Simulation summary

Crystal, Symmetry, Case, Theory, Remark, Result, measured
In3Al3NP5, #156, +1% uniaxial strain along [1-100], CHGNet 0.3.0 (machine-learned potential), -, cell volume per atom 21.6 A^3/atom, -
SrBi2O6, P-31m, at 12 GPa, HSE06, -, calculated bandgap 3.00 eV, SrBi2O6 (P-31m) at ambient pressure: optical gap 2.0 eV (diffuse reflectance)
Mg2Zn3S4Se, #160, -, PET-OMAD-S (machine-learned potential), -, formation energy -1.02 eV/atom, -
TaRh2Cu, P4/mmm, -, LDA, -, DOS within ~0.2 eV of EF 0.168 states/eV per atom; ⟨vF⟩ 5.640 10⁵ m/s, -
RhAl (rhodium aluminide), #123, on the lattice of AgAl, HSE06, -, DOS within ~0.2 eV of EF 0.348 states/eV per atom; ⟨vF⟩ 9.125 10⁵ m/s, -
Fe6Al3V2Si, #65, -, MACE-MPA-0 (machine-learned potential), -, transverse acoustic velocity vT in polycrystalline form 4.125 km/s; Debye temperature (elastic) 605.8 K, -
solid hydrogen peroxide (HO), -, at 2 GPa, HSE06+D3, -, a-axis lattice constant 3.910 Å; c-axis lattice parameter 7.482 Å; mass per unit volume 1.975 g/cm³; mean nearest-neighbour distance 0.994 Å; distance from hydrogen to the closest atom in its first coordination shell 0.994 Å; maximum distance from H to its first-shell neighbors 0.994 Å, "HO (P41212) at ambient pressure: a = 4.004, c = 7.832 Å (single crystal, 110 K, neutron diffraction); HO (solid, P41212) at ambient pressure: density 1.6436 g/cm³ (267 K)"
SrCaCdAsSb, #36, "+2% uniaxial strain along [100], other dimensions held", HSE06, -, mean nearest-neighbour distance 2.909 Å; distance from antimony to the closest atom in its first coordination shell 2.949 Å; maximum distance from Sb to its first-shell neighbors 3.427 Å, -
PtAg3, #221, +1% biaxial strain in the (111) plane, r2SCAN+SOC, -, "DOS within ~0.2 eV of EF 0.301 states/eV per atom; ⟨vF⟩ 8.973 10⁵ m/s; strain energy 2.153 meV per atom; average in-plane normal stress (+ tensile, − compressive) 2.029 GPa", -
inverse perovskite Ca3SnO, -, +1.5% biaxial strain in the (110) plane, PBEsol+SOC, -, calculated bandgap 0.00 eV, -
CdI2-type titanium ditelluride, -, -, r2SCAN+rVV10+SOC, -, cell volume per atom 27.3 A^3/atom, volume 26.76 Å³/atom (diffraction)
In2PAs, #160, +3% biaxial strain in the (0001) plane, GFN1-xTB (tight binding), -, cell volume per atom 28.2 A^3/atom, -
Li2Ga2S3Se, #5, -, HSE06, -, calculated smallest direct gap 3.911 eV, -
α-Bi2SeO5, -, +1.6% uniaxial strain along [001], MACE-MPA-0+D3(BJ) (machine-learned potential), without LO-TO splitting, top zone-centre optical mode 772 cm^-1, -
RuPtGa2, P4/mmm, -, r2SCAN, -, formation energy -0.52 eV/atom, -
Ta4AlW5, #123, -, SevenNet-0 (machine-learned potential), without LO-TO splitting, top zone-centre optical mode 315 cm^-1, -
Al2GaN2As, #156, -, PET-OMat-S (machine-learned potential), -, min. optical phonon freq. at Γ (imag. as negative) 96.39 cm^-1, -
ZnScTlSSe3, #1, -, WC, -, cell volume per atom 26.0 A^3/atom, -
K2Li2TiSe4, #21, -, HSE06, doubtful, CBM effective mass 1.49 m₀, -
M-fergusonite lutetium niobate, -, +1.6% uniaxial strain along [100], r2SCAN, -, static εr 20.4, "unstrained LuNbO4 (C2/c): static permittivity 17.4 (ceramic, microwave frequency (GHz))"
K2H2Se, #15, on the lattice of K2H2Te, PBEsol, without LO-TO splitting, top zone-centre optical mode 4025 cm^-1, -
Co2Ga2Ge, P-3m1, -, HSE06, -, "stiffness matrix element C33 310.5 GPa; stiffness matrix element C44 79.58 GPa; Poisson's ratio (Hill) 0.295; speed of sound (longitudinal, polycrystalline) 5.755 km/s; transverse acoustic velocity vT in polycrystalline form 3.104 km/s; Debye temperature (elastic) 437.0 K", -
YPd2Al3, P6/mmm, -, PBEsol, -, resistivity ρ at 300 K 15.8 μΩ-cm, -
TaRuCo, #194, at 3 GPa, SG4, -, min. optical phonon freq. at Γ (imag. as negative) 90.84 cm^-1, -